Calculated properties

| Crystal | Space group | System | Method | Largest spin moment on one atom [μB] | experimental value |
|---|---|---|---|---|---|
| Ag$_{3}$VF$_{8}$ | Cmcm, orthorhombic | - | PBE+U | 0.960 | - |
| CoAl2O4 | Fd-3m | -3.6% uniaxial strain along [110] | optB88-vdW | 2.526 | unstrained CoAl2O4 (spinel, Fd-3m): ordered moment 2.4 μB (powder, for Co, 1.6 K, zero-field 59Co NMR with measured hyperfine coupling) |